PBE+D3(BJ) gives a neutral niobium interstitial in Mo1 Nb1 Se8 W2 [Pmm2] (supercell of 24 atoms) a largest atomic shift in the host crystal of 0.223 angstrom.
MACE-MPA-0 (machine-learned potential) gives lithium at the magnesium position in half-Heusler MgCuSn (1-in-8 replacement) an energy of substitution of 0.08 eV.
PBE predicts that vacancy-ordered double perovskite Cs2HfCl6(110) (10.9-Å-thick slab) has a calculated minimum direct band gap of 4.097 eV. As measured, bulk Cs2HfCl6 (Fm-3m) has an optical gap of 5.6 eV (powder, photoluminescence excitation maximum of the intrinsic 375 nm emission).
PBEsol gives L21 Co2MnSi(110) (3.9-Å-thick slab) a DOS near EF (about ±0.2 eV) of 0.903 states/eV per atom, a DOS spin polarization near EF of 9.11 % and a largest single-site spin moment (m_max) of 3.143 μB.
PBEsol predicts that In1 S2 Ta1 [P-6m2] has a lattice parameter a of 3.276 angstrom, a lattice constant c of 8.721 angstrom, a volumetric mass density of 7.374 g/cm^3, an avg. NN distance rNN of 2.538 angstrom and a shortest interatomic distance of 2.449 angstrom.
HSE06@PBE gives Al1 Ga1 O3(11-20) [R3c] (9.8-Å-thick slab) a calculated minimum direct band gap of 3.994 eV. Experiment gives Al1 Ga1 O3 (alloy, R-3c) a band gap of 6.45 eV (film, XPS energy-loss onset).
r2SCAN gives VHfZrNbO8 [I-4] (remark: doubtful) a harmonic mean of the directional hole effective masses of 4.025 m₀.
PET-OMat-S (machine-learned potential) gives B1 C1 Ti2(100) [P21/m] (13.1-Å-thick slab) a surface energy σ of 1.60 J/m^2.